| formula | space group | system | expt. | functional | remark | result |
|---|---|---|---|---|---|---|
| MoSSe | - | 2D slab, in-plane strain: -1%, biaxial | - | Stillinger-Weber (force field) | - | lowest optical phonon frequency at Γ (imaginary shown as negative) 202.0 cm^-1 |
| Al₂As₃Ga | P3m1 | - | - | PBE+D3 | without LO-TO splitting | ω_max(Γ) 370 cm^-1 |
| FeO₃Sb | R3c | collinear AFM, moments changing sign from one (0001) plane to the next | - | LAK | - | largest local magnetic moment (spin contribution) 3.985 Bohr magnetons |
| Pb2HgI6 | P3m1 | - | - | SevenNet-l3i5+D3(BJ) (machine-learned potential) | - | lowest optical phonon frequency at Γ (imaginary shown as negative) 10.09 cm^-1 |
| Cu₂O₄Zn | I4₁/amd | - | - | revPBE+D3(BJ) | - | average volume per atom 10.9 Å³ per atom |
| CuZr | Pm-3m | +1% uniaxial strain along [110], other dimensions held | - | LDA | - | theoretical energy gap 0.00 eV |
| ferroelectric LiO₃Ta | R3c | (112̄0) in-plane biaxial strain of +2.4% | unstrained LiO3Ta (R3c): volume = 10.56 Å³/atom (diffraction) | GGA-PBEsol | - | average volume per atom 10.9 Å³ per atom |
| Mg₂STe | P3m1 | - | - | HSE | - | theoretical energy gap 2.38 eV |
| O₂Rh | P4₂/mnm | - | formation enthalpy = -244.9 kJ/mol (powder, 298.15 K, solid-state EMF cell) | MACE-MPA-0 (machine-learned potential) | - | formation enthalpy -0.94 eV per atom |
| Br₃Cr | - | 2D slab, in-plane strain: +1%, biaxial | - | optB86b-vdW | - | electron affinity 4.89 eV |
| Au₂Sc | I4/mmm | - | formation enthalpy = -250.2 kJ/mol, or -0.8644 eV/atom (high-temperature direct synthesis calorimetry) | GGA-PBE | doubtful: it includes the strain energy of another functional's geometry | formation enthalpy -0.81 eV per atom |
| MoSi₈W₃ | P2/m | ε_[001] = +1.6%, uniaxial | - | PET-OMat-S (machine-learned potential) | - | strain energy per atom 4.066 meV per atom; uniaxial stress (tension positive) 5.966 GPa |
| TaNbB2 | Amm2 | +3% uniaxial strain along [100] | - | r²SCAN+rVV10 | - | mean density of states in a window of roughly ±0.2 eV centred on EF 0.200 states/eV per atom |
| BaTiS3 | P63/mmc | - | band gap = 0.27 eV (lowest infrared absorption edge) | r²SCAN+D3(BJ)-ATM | - | theoretical energy gap 0.00 eV |
| Se₄Ti₅ | I4/m | (001) in-plane biaxial strain of -0.75% | - | r²SCAN | - | average volume per atom 18.0 Å³ per atom |
| CaCdPb | P-62m | - | - | GGA-PBEsol | - | a-axis length 7.669 angstrom; cell length c 4.734 angstrom; density ρ 7.431 g/cc; mean nearest-neighbour (NN) spacing 3.066 angstrom; shortest Ca–neighbor distance in the first coordination shell 3.286 angstrom; longest Ca bond length in the first coordination shell 3.949 angstrom |
| GaMg₄Ni₅ | P4/m | - | - | GGA-PBE | - | theoretical energy gap 0.00 eV |
| CoCu | P-6m2 | - | - | rSCAN | - | mean density of states in a window of roughly ±0.2 eV centred on EF 0.525 states/eV per atom; average Fermi velocity 5.275 10⁵ m/s; spin polarization ratio near the Fermi energy -45.05 %; largest local magnetic moment (spin contribution) 1.938 Bohr magnetons |
| C₅Nb₃VW | R3m | - | - | PET-OMat-S (machine-learned potential) | - | bulk modulus B0 296 GPa |
| Pb2ZrTiO6 | P4mm | - | - | GGA-PBE | - | formation enthalpy -2.38 eV per atom |
| AlAs₂Ga | R3m | (0001) in-plane biaxial strain of -2.4% | - | GW (G₀W₀@PBE) | - | theoretical minimum direct energy gap 2.112 eV |
| In3Au5O4 | C2/m | - | - | GGA-PBEsol | - | density ρ 10.12 g/cc; mean nearest-neighbour (NN) spacing 2.120 angstrom; a-axis length 10.68 angstrom; unit cell dimension b 6.257 angstrom; cell length c 8.090 angstrom; lattice parameter β (conventional cell) 122.3 ° |
| Ba₂O₆RuTa | Fm3̄m | - | - | CHGNet 0.3.0 (machine-learned potential) | - | shear modulus (VRH average) 42.74 GPa; Hill-averaged Young's modulus 116.5 GPa; Poisson's ratio (Voigt–Reuss–Hill average) 0.363; isotropic aggregate VP 5.040 km s⁻¹; aggregate shear-wave velocity VS 2.338 km s⁻¹; Debye temperature (elastic) 326.4 K |
| body-centered cubic Nb | - | - | shear modulus = 37.5 GPa (bcc, polycrystal, 298 K, commercial purity), Young's modulus = 108 GPa (A2), C11 = 253 GPa (bcc), C12 = 134.5 GPa (bcc, single crystal, 300 K) | r²SCAN | - | mean density of states in a window of roughly ±0.2 eV centred on EF 1.442 states/eV per atom; average Fermi velocity 5.876 10⁵ m/s; shear modulus (VRH average) 28.49 GPa; Hill-averaged Young's modulus 81.14 GPa; c11 257.0 GPa; c12 138.8 GPa |